Calculated properties

We ran HSE06 on Na3PAs2Br2 (space group #42) and found that its computed smallest valence-to-conduction band gap at the same k-point is 1.444 eV.

When AlGa2N3 (space group Cmc21) is calculated with PBE, the computed smallest valence-to-conduction band gap at the same k-point is 2.701 eV. As measured, AlGa2N3 (alloy, P63mc) has a band gap of 4.09 eV (film, photoluminescence peak).

When a two-dimensional (2D) nanosheet of TlGaSSe is calculated with PBE+D4, the computed smallest valence-to-conduction band gap at the same k-point is 0.592 eV.

When InGa3Se3S (space group P3m1) (at 1.5 GPa) is calculated with GW (G0W0 from PBEsol), the computed smallest valence-to-conduction band gap at the same k-point is 1.436 eV.